{"compound": "CuIrMo4TaW", "space_group": "Pmm2", "system": "(010)-plane biaxial strain: +1%", "method": "DFT (r2SCAN)", "volume per atom [A^3/atom]": 15.6}
{"compound": "Na3NbS2Se2", "space_group": "Cmm2", "method": "hybrid DFT (HSE06)", "volume per atom [A^3/atom]": 43.5}
{"compound": "C24H16S2", "space_group": "P21/c", "method": "rVV10", "volume per atom [A^3/atom]": 9.6, "measured": "volume 10.14 Å³/atom (293 K, diffraction)"}
{"compound": "TaCrW2C3 (tantalum chromium tungsten carbide)", "space_group": "R3m", "system": "under an applied pressure of 12 GPa", "method": "DFT (PBEsol)", "volume per atom [A^3/atom]": 10.4}
{"compound": "Ag5Au7Sb4O16", "space_group": "P2", "method": "SevenNet-l3i5 (machine-learned potential)", "volume per atom [A^3/atom]": 15.4}
{"compound": "Li2TlGaSe4 (lithium thallium gallium selenide)", "space_group": "I-42m", "method": "DFT (PBEsol)", "volume per atom [A^3/atom]": 24.8}
{"compound": "Fe-Pt-Pd compound Fe4Pt3Pd", "space_group": "Pmmm", "method": "DFT (r2SCAN)", "volume per atom [A^3/atom]": 13.8}
{"compound": "Ge3Si2C", "space_group": "P3m1", "method": "DFT (PBEsol)", "volume per atom [A^3/atom]": 18.2}